Calculated properties

InGaAl₂O₆ (space group R3) (biaxially strained by -1.2% in the (0001) plane) was studied in GGA-PBEsol, where its CBM effective mass equals 0.32 mₑ.

Mg3CdS4 (space group P-43m) (-1.5% biaxial strain in the (111) plane) was studied in GGA-PBEsol, where its a-axis length equals 5.660 Å, its mass per unit volume equals 2.873 g/cm3, its average nearest-neighbor distance ⟨d_NN⟩ equals 2.439 Å, its distance from magnesium to the closest atom in its first coordination shell equals 2.428 Å, its longest Mg–neighbour distance in the first coordination sphere equals 2.441 Å and its ε_⊥ (normal to the (111) plane) equals 1.290 %.

Within GGA-PBEsol, Nb₂FeCo₃ (space group P6₃/mmc) is found to have a cell volume per atom of 12.3 Å³/atom.

Experiment gives C (diamond, Fd-3m) a shear modulus of 540 GPa. Experiment gives C (phase not stated) a Young's modulus of 1030 GPa (single crystal, carbon whisker, 2-10 micron, along whisker axis). Within GFN1-xTB (tight binding), lonsdaleite (C) (space group P63/mmc) is found to have an isotropic shear modulus μ (Hill approximation) of 513.4 GPa, a Young's modulus (Voigt–Reuss–Hill average) of 1164 GPa, a C11 of 1258 GPa, a C12 of 215.1 GPa and a C13 of 94.82 GPa.

ScSn₃Si₄ (space group Pm3̄m) (biaxially strained by +1.5% in the (001) plane) was studied in GFN1-xTB (tight binding), where its cell volume per atom equals 18.5 Å³/atom.

Measurements on Mo (Im-3m) find a volume of 15.59 Å³/atom (diffraction). Within r²SCAN, Mo is found to have a cell volume per atom of 15.7 Å³/atom.

As measured, BaPbO3 (C2/m) has a volume of 15.47 Å³/atom (diffraction). Within GGA-PBEsol, cubic BaPbO3 (space group Pm-3m) is found to have a cell volume per atom of 15.8 Å³/atom.

Within DFT-LDA, zinc-blende BeS (space group F-43m) is found to have a ⟨ε_∞⟩ of 5.388, a static refractive index n(0) averaged over directions of 2.321 and an optical birefringence (extraordinary minus ordinary) of 0.000.

ScB₃N₄ (space group Pmm2) was studied in DFT-LDA (remark: doubtful: it includes the strain energy of another functional's geometry), where its formation enthalpy equals -0.77 eV atom⁻¹.

Within PET-OMat-S (machine-learned potential), AgAl₇ (space group R3̄m) (remark: without LO-TO splitting) is found to have a highest-frequency Γ mode without LO–TO splitting of 313 cm^-1.

TiTaAl₂ (space group Pmmm) was studied in SevenNet-0 (machine-learned potential), where its cell volume per atom equals 16.5 Å³/atom.

Sn₅Si₆ (space group C2/c) (at 6 GPa) was studied in r²SCAN, where its electronic density of states near the Fermi level (within about 0.4 eV) equals 0.413 states/eV per atom.

Within rigid-ion Morse (force field), Sn3GeO8 (space group C2/m) (+3% biaxial strain in the (001) plane) is found to have a cell volume per atom of 11.6 Å³/atom.

Within rev-vdW-DF2, PtMoS₄ (space group P2/m) (at 1 GPa) is found to have an a-axis length of 5.146 Å, a unit-cell parameter b of 3.393 Å, a cell parameter along the c axis of 6.232 Å, a mass per unit volume of 6.399 g/cm3, an average nearest-neighbor distance ⟨d_NN⟩ of 2.411 Å and a distance from molybdenum to the closest atom in its first coordination shell of 2.402 Å.

Within SCAN, WCrO₄ (space group Cmmm) is found to have a net spin moment of 0.00 μB/atom.

Within PBE+D3(BJ), CrI₂ (space group P2₁) (-2% strain applied along the [100] axis) (remark: doubtful: the gap is so narrow that the bands may be inverted) is found to have a hole conductivity effective mass (directional harmonic mean) of 1.978 mₑ.

Within WC, ordered Ge₀.₇₅Si₀.₂₅O₂ (space group P2) is found to have a theoretical E_g (direct) of 2.343 eV.

CuHFCl (space group R3m) was studied in PBE+D3(BJ), where its a-axis length equals 3.853 Å, its mass per unit volume equals 2.834 g/cm3, its average nearest-neighbor distance ⟨d_NN⟩ equals 1.550 Å, its distance from hydrogen to the closest atom in its first coordination shell equals 0.956 Å and its longest H–neighbour distance in the first coordination sphere equals 0.956 Å.

Al2B2N3As (space group Pmm2) (at 8 GPa) was studied in mBJ, where its hole conductivity effective mass (directional harmonic mean) equals 0.566 mₑ.

GeSc2Te4 (space group Fmmm) was studied in PW91 (remark: doubtful: it includes the strain energy of another functional's geometry), where its energy per atom referenced to the I4̄m2 atomic arrangement equals 35.29 meV per atom.

Within r2SCAN+rVV10, Al₃NbC₄ (space group Cmmm) (remark: doubtful: it includes the strain energy of another functional's geometry) is found to have a formation enthalpy of 0.12 eV atom⁻¹.

Ni₄SiGeO₈ (space group F4̄3m) was studied in mBJ, where its net spin moment equals 0.57 μB/atom.

Within PET-MAD-S 1.6 (machine-learned potential), PdMoS₄ (space group Imma) is found to have a B_0 of 46 GPa.

Within r²SCAN, HfSi₅N₈ (space group R3̄m) is found to have a cell volume per atom of 9.1 Å³/atom.